LiHgBO3 [P-1] by GGA-PBEsol → calculated density 5.98 g/cm3
Cs2HfI6 [Fm-3m] by vdW-DF-cx → volume 42.4 A^3/atom [experiment: volume = 43.46 Å³/atom (diffraction)]
Li4TiS4 [P-43m] by HSEsol → energy above the lowest-energy combination of other phases 91 meV per atom
NpZn2 [P6/mmm] by GGA-PBE → calculated density 11.07 g/cm3, energy above the lowest-energy combination of other phases 16 meV per atom, energy of cohesion 2.50 eV/atom, total density of states (TDOS) at E_F 1.21 per eV per atom
AgAlSiS4 [I-4] by GGA-PBE → ΔE_f -0.71 eV/atom
Sn3O4 [P21/c] by DD-r2SCANH with spin-orbit coupling → calculated E_gap 3.00 eV [experiment: Sn3O4 (P21/c): band gap = 2.46 eV (powder, nanostructure, UV-vis diffuse reflectance)]
FrRaCrF5 [I4/mmm] by r2SCAN+U+rVV10 → calculated density 6.01 g/cm3, energy above the lowest-energy combination of other phases 96 meV per atom
Cs2Ag3InSe4 [P42/nnm] by r2SCAN+rVV10 → shear modulus G 14 GPa, Young's modulus (Y) 35 GPa